Ga substituting for Zn in MgZnO2 (P-4m2) (1 in 8) was studied in WC, where its theoretical largest energy gap near the Fermi level equals 1.644 eV and its theoretical energy of the lowest unoccupied state relative to the highest occupied state equals 0.000 eV. Measurements on MgZnO2 (alloy, P63mc) find a band gap of 4.5 eV (film). rhombohedral Ba2LaTaO6 (R-3) was studied in GGA-PBE, where its theoretical largest energy gap near the Fermi level equals 3.775 eV and its theoretical energy of the lowest unoccupied state relative to the highest occupied state equals 3.775 eV. Within AM05, the Pd_{Li} defect (3-fold site) in rhombohedral Li2HfWO6 (R3) (1 of 8 replaced) is found to have a theoretical largest energy gap near the Fermi level of 0.655 eV and a theoretical energy of the lowest unoccupied state relative to the highest occupied state of 0.000 eV. Within GGA-PBE, the C_{Ge} defect in wurtzite SiGe (P63mc) (1 of 24 replaced) is found to have a theoretical largest energy gap near the Fermi level of 0.353 eV and a theoretical energy of the lowest unoccupied state relative to the highest occupied state of 0.353 eV. As measured, Si0.5Ge0.5 (alloy, amorphous) has an optical gap of 1.43 eV (film, hydrogenated a-Si,Ge:H, about 50 at.% Ge, magnetron sputtered, Tauc plot).